When hexagonal Ge<sub>2</sub>Sb<sub>2</sub>Te<sub>5</sub> (ε<sub>biax</sub> = -1.6% in the (0001) plane) is calculated with rVV10, the V/N is 31.1 Å³ per atom.
When MoTaSe<sub>2</sub>Te<sub>2</sub> (P-6m2) (-1.2% [1-100] uniaxial strain) is calculated with rev-vdW-DF2, the V/N is 23.5 Å³ per atom.
When TaTiGe<sub>2</sub> (R-3m) is calculated with MACE-MPA-0 (machine-learned potential), the E<sub>form</sub> is -0.25 eV atom⁻¹.
When AlY<sub>7</sub>N<sub>8</sub> (Cm) is calculated with r2SCAN, the conduction-band effective mass is 0.52 m_0.
We ran PBEsol on ZnHg4S5 (I-4m2) and found that its bulk modulus B is 63 GPa.
When CaPb<sub>2</sub>AsBi (P3m1) is calculated with PBEsol, the N(E) within ~0.2 eV of E<sub>F</sub> is 0.355 states/eV per atom.
When GaSc<sub>3</sub>O<sub>6</sub> (R-3) is calculated with SevenNet-0 (machine-learned potential), the V/N is 11.5 Å³ per atom.
We ran r²SCAN+D3(BJ) on SnBaO<sub>2</sub>Te (P4/mmm) and found that its calculated band gap is 0.00 eV.
We ran r2SCAN on WZ AlAs ((10-10)-plane biaxial strain: +3.6%, cell clamped out of plane) and found that its calculated band gap is 1.83 eV. Experimentally, unstrained AlAs (zinc blende, F-43m) has a band gap of 2.2 eV (300 K).
When an atomically thin sheet of GaS is calculated with PBE (remark: without LO-TO splitting), the highest Γ-point phonon frequency is 357 1/cm.
When ZrBe<sub>12</sub> (I4/mmm) is calculated with PBE (remark: doubtful; without LO-TO splitting), the highest Γ-point phonon frequency is 867 1/cm.
When SbCl<sub>3</sub> (R-3) (pressurized to 1 GPa) is calculated with r²SCAN+D3(BJ), the reciprocal of the direction-averaged inverse hole effective mass is 1.981 m_0.
When rutile SnO2 (P42/mnm) (started as rutile) is calculated with PET-MAD-S 1.6 (machine-learned potential), the V/N is 12.1 Å³ per atom. In the lab, SnO2 (P42/mnm) shows a volume of 11.92 Å³/atom (diffraction).
When Ge<sub>4</sub>Se<sub>3</sub>Te (Pm) is calculated with rev-vdW-DF2, the E<sub>form</sub> is -0.19 eV atom⁻¹.
We ran GLLB-SC on Zr<sub>2</sub>PbBaO<sub>6</sub> (Amm2) ((100)-plane biaxial strain: -3%, cell clamped out of plane) (remark: doubtful) and found that its reciprocal of the direction-averaged inverse hole effective mass is 1.088 m_0.
We ran PET-OMat-S (machine-learned potential) on beta-Mo<sub>2</sub>ZrO<sub>8</sub> (ε<sub>biax</sub> = -3% in the (010) plane) and found that its V/N is 13.4 Å³ per atom. When unstrained Mo2ZrO8 (C2/c) is measured, the volume is 13.00 Å³/atom (diffraction).
We ran PET-OMAD-S (machine-learned potential) on Sn5STe4 (I4/mmm) and found that its V/N is 29.5 Å³ per atom.
We ran PBEsol on cubic perovskite BiBaO<sub>3</sub> and found that its N(E) within ~0.2 eV of E<sub>F</sub> is 0.160 states/eV per atom.
When LaReZn2 (P4/mmm) is calculated with r2SCAN, the V/N is 18.7 Å³ per atom.
When InAl2 (I4/mmm) (at 12 GPa) is calculated with LDA, the V/N is 16.4 Å³ per atom.
When InAgAu<sub>3</sub> (P3m1) (ε<sub>biax</sub> = -2% in the (0001) plane) is calculated with LDA, the calculated band gap is 0.00 eV.
We ran PBE+D3(BJ) on AlB3As4 (P-6m2) and found that its theoretical density is 3.817 g/cm3, its average nearest-neighbor distance is 2.073 Å, its unit-cell parameter a is 3.591 Å and its mean distance d<sub>avg</sub> of the 3 nearest atoms from the As site is 2.073 Å.
When BiZnCaF (P-6m2) (pressurized to 6 GPa) is calculated with LDA, the V/N is 25.8 Å³ per atom.
When RbFeBr4 (P4/mmm) is calculated with LDA, the maximum local spin moment is 3.432 Bohr magnetons.
When Mn<sub>2</sub>HfSr<sub>3</sub>O<sub>9</sub> (P4mm) is calculated with r²SCAN+rVV10, the N(E) within ~0.4 eV of E<sub>F</sub> is 0.279 states/eV per atom and the maximum local spin moment is 2.775 Bohr magnetons.
We ran PBE on CuNiSe<sub>2</sub>S<sub>2</sub> (P2/m) and found that its N(E) within ~0.2 eV of E<sub>F</sub> is 0.593 states/eV per atom.
When BaPbTi2O6 (Amm2) is calculated with B3LYP, the calculated band gap is 3.36 eV.
When Cr<sub>4</sub>CaRbAs<sub>4</sub> (P4/mmm) is calculated with PBE, the unit-cell parameter a is 4.107 Å and the c-axis length is 12.88 Å.
When ZrCu (Cm) is calculated with PBE, the N(E) within ~0.2 eV of E<sub>F</sub> is 1.059 states/eV per atom and the E − E(CsCl-type) is -24.87 meV atom⁻¹.
We ran rev-vdW-DF2 on Ge<sub>2</sub>InScTe<sub>5</sub> (P-3m1) and found that its theoretical density is 5.977 g/cm3, its average nearest-neighbor distance is 2.875 Å, its unit-cell parameter a is 4.148 Å, its c-axis length is 35.17 Å and its mean distance d<sub>avg</sub> of the 6 nearest atoms from the Sc site is 2.941 Å.
When VCuTl<sub>2</sub>O<sub>4</sub> (P2<sub>1</sub>) is calculated with PBE+U, the unit-cell parameter a is 6.490 Å, the b-axis lattice constant is 6.080 Å, the c-axis length is 8.108 Å and the angle between the a and c axes of the conventional cell is 98.90 deg.
When CuLiH<sub>2</sub> (I-42d) is calculated with LDA, the calculated band gap is 1.81 eV.